DFT results

rock-salt uranium mononitride, spin polarization neglected by PBE → V/N 14.3 Å³/atom [expt.: UN (Fm-3m): volume 14.56 Å³/atom (diffraction)]
AlLiO8W2 in C2/c by r2SCAN → V/N 10.3 Å³/atom
AgISe3 in Pmna by r2SCAN+rVV10 → V/N 28.5 Å³/atom [expt.: volume 28.29 Å³/atom (diffraction)]
AuPdZr in I4mm by r2SCAN+rVV10 → V/N 17.7 Å³/atom